Li2Pr2Ge3 (Cmcm): calculated and measured properties

Volume: calculated: r²SCAN 20.99 Å³/atom | expt.: 20.53 Å³/atom (200 K, diffraction)